Task: estimate the SevenNet-l3i5 (machine-learned potential) result for O4 Si1 Sn1 [P2_1/c, #14].
Answer: volume 10.1 Å^3/atom

Task: estimate the MACE-MPA-0 (machine-learned potential) result for vanadium(IV) oxide(R) (-2.4% biaxial strain in the (001) plane) (remark: doubtful: it relaxed to a cell whose proportions differ from the given one's by over 8%).
Answer: volume 10.1 Å^3/atom
Experiment gives unstrained VO2 (P42/mnm) a volume of 9.77 Å³/atom (diffraction).

Task: estimate the GGA-PBEsol result for marcasite-type iron diselenide.
Answer: volume 15.9 Å^3/atom
In the lab, FeSe2 (Pnnm) shows a volume of 16.52 Å³/atom (198 K, diffraction).

Task: estimate the PET-OMat-S (machine-learned potential) result for TaNbO5 [Pm] (+3% biaxial strain in the (001) plane).
Answer: volume 14.9 Å^3/atom